Calculated properties

PBE0 predicts that A15 Cr3Ir has a length of lattice vector a of 4.860 angstrom. Experiment gives Cr3Ir (Pm-3n) a = 4.678 Å (A15). r²SCAN-L predicts that Be [P63/mmc] has a length of lattice vector a of 2.256 angstrom and a lattice parameter c of 3.554 angstrom. As measured, it has a = 2.29, c = 3.58 Å (hcp, 298 K). RPBE gives CsTmZnTe3 [#63] a length of lattice vector a of 4.485 angstrom, a lattice parameter b of 17.924 angstrom and a lattice parameter c of 11.837 angstrom. As measured, it has a = 4.347, b = 16.712, c = 11.516 Å (153 K, diffraction, on the paper's own axes). r²SCAN predicts that Na2In2SiS6 [#9] has a length of lattice vector a of 11.999 angstrom, a lattice parameter b of 7.927 angstrom, a lattice parameter c of 12.331 angstrom and a β angle of 108.19 degrees. r²SCAN predicts that Ba3Ta2Se9 [#14] has a length of lattice vector a of 7.433 angstrom, a lattice parameter b of 12.557 angstrom, a lattice parameter c of 17.756 angstrom and a β angle of 97.15 degrees. As measured, it has a = 7.358, b = 12.374, c = 17.593 Å (monoclinic Ba3TM2Se9 type, 273 K, single-crystal XRD, on the paper's own axes). RPBE gives CsNbB2O6 [Pmn21] a length of lattice vector a of 7.654 angstrom, a lattice parameter b of 4.364 angstrom and a lattice parameter c of 9.926 angstrom. Experimentally, it has a = 7.527, b = 3.988, c = 9.717 Å (diffraction, on the paper's own axes). BEEF-vdW gives Be4B [#129] a length of lattice vector a of 3.342 angstrom and a lattice parameter c of 7.022 angstrom. As measured, it has a = 3.365, c = 7.05 Å (tetragonal). revTPSS predicts that hauerite (MnS2) [#205] has a length of lattice vector a of 5.987 angstrom. When it is measured, a = 6.108 Å (C2 (pyrite type), diffraction). revPBE gives C15 ZrCr2 [#227] a length of lattice vector a of 7.172 angstrom. Measurements on it find a = 7.207 Å (C15). B3LYP gives eulytite (Bi4Si3O12) a length of lattice vector a of 10.491 angstrom. Experiment gives it a = 10.287 Å (diffraction). MS2 predicts that D022 NbAl3 has a length of lattice vector a of 3.830 angstrom and a lattice parameter c of 8.593 angstrom. In experiments on it, a = 3.848, c = 8.615 Å (tetragonal). BEEF-vdW gives NdTe2 [P4/nmm] a length of lattice vector a of 4.555 angstrom and a lattice parameter c of 9.169 angstrom. In experiments on it, a = 4.377, c = 9.06 Å (Cu2Sb type). rVV10 predicts that Rb2In2(Te4O10)(TeO3)2 [#2] has a length of lattice vector a of 5.841 angstrom, a lattice parameter b of 7.620 angstrom, a lattice parameter c of 11.246 angstrom, an interaxial angle alpha of 80.43 degrees, a β angle of 89.29 degrees and a γ of 69.04 degrees. HSE06 predicts that Li2BeF4 [R-3] has a length of lattice vector a of 13.343 angstrom and a lattice parameter c of 8.916 angstrom. When it is measured, a = 13.29, c = 8.91 Å (Be2SiO4 type, single crystal, hexagonal cell, single-crystal X-ray diffraction). BLYP gives Ru2TiGe [Fm-3m] a length of lattice vector a of 6.170 angstrom. When it is measured, a = 6.034 Å (polycrystal, 300 K, powder X-ray diffraction). PBE+D3 gives YbAs [Fm-3m] a length of lattice vector a of 5.713 angstrom. Experiment gives YbAs (Fm-3m) a = 5.698 Å (NaCl type).